Computed values

Calculations on Ba2SnTiO6 (space group P4/mmm) (+1% biaxial strain in the (110) plane) with GGA-PBEsol yield a lattice strain Δd/d_0 of the (110) planes of -0.602 %. With SCAN, we obtain for EuTiO3 (space group Pm-3m) a magnetic moment per atom of 1.39 μ_B/atom. When EuTiO3 (I4/mcm) is measured, the saturation moment per atom is 1.386 μB (powder, in a saturating field, 1.3 K, saturation magnetisation above 1.4 T). Calculations on GeSSe (space group P3m1, no. 156) with PBE+D3(BJ) yield a c44 of 10.95 GPa. With LDA, we obtain for InBPAs (space group R3m, no. 160) a softest optical mode frequency at q = 0 (negative if unstable) of 72.86 1/cm. With PET-OMat-S (machine-learned potential), we obtain for a sheet of CdMnCl4 (+2% in-plane uniaxial strain perpendicular to the shortest lattice vector, other dimensions fixed) a strain energy of 1.541 meV atom⁻¹ and a uniaxial stress (tension positive) of 0.574 N/m. Calculations on MnS2 (manganese disulfide) (space group Pa-3, no. 205) with r²SCAN (remark: doubtful: it includes the strain energy of another functional's geometry) yield a ΔH_f of -0.53 eV per atom. In the lab, MnS2 (hauerite, Pa-3) shows a formation enthalpy of -223.8 kJ/mol (298 K). With GGA-PBEsol, we obtain for Au2Ag3In3 (space group Pmm2) (-1.5% uniaxial strain along [100]) (remark: doubtful) a strain energy of 0.775 meV atom⁻¹. With PBE+D3(BJ), we obtain for SnSi4C5 (space group I-4m2, no. 119) a m_h* (harmonic average over directions) of 0.527 m0.